Gd2Li2In in P4/mbm by MACE-MPA-0 (machine-learned potential) (remark: without LO-TO splitting) => highest phonon wavenumber at q = 0 (without LO–TO splitting) 382 cm-1
Sc5MnPd4 in No. 123 by SevenNet-l3i5 (machine-learned potential) => G_Hill 23.32 GPa, aggregate Young's modulus Y (VRH) 65.24 GPa, C11 130.2 GPa, C12 89.20 GPa, C13 96.15 GPa, C33 146.0 GPa
ZrCo2Ge3 in No. 139, (001) plane strained biaxially by -2% by r²SCAN => N(E) within ~0.4 eV of E_F 0.578 states/eV per atom, total energy per atom referenced to zero strain 10.17 meV atom⁻¹, mean biaxial stress (tension positive) -4.831 GPa
NaInGa4Se8 in No. 111, keeping the CuInGa4Se8 lattice by PBEsol => C11 72.04 GPa, C12 55.19 GPa, C13 34.30 GPa, C33 40.78 GPa, C44 -15.79 GPa
ZrRuSi in No. 44 by LDA => mean atomic volume 15.9 A^3/atom; vs experimental value: ZrRuSi (P-62m): volume = 15.78 Å³/atom (diffraction)
Au3Cu2 in R-3m by EAM (force field) => C44 29.84 GPa, Hill-averaged Poisson ratio 0.407, speed of sound (longitudinal, polycrystalline) 3.543 km s⁻¹, transverse sound velocity v_t of the polycrystalline aggregate 1.401 km s⁻¹, θ_D^el 190.6 K
TiAlO3 in Pnma, +4.5% biaxial strain in the (001) plane, other dimensions held by WC => magnetic moment per atom 0.20 μB per atom
lithium niobate-type MgTiO3, +2% (0001) biaxial strain, out-of-plane dimension fixed by HSE06+BSE => E_B of the lowest-lying direct exciton 0.916 eV, lowest dipole-allowed exciton energy 4.439 eV, index of refraction n at a wavelength of 589 nm accounting for electron-hole attraction 2.268; vs experimental value: unstrained MgTiO3 (geikielite (hexagonal), R-3): refractive index = 2.19 (mean index)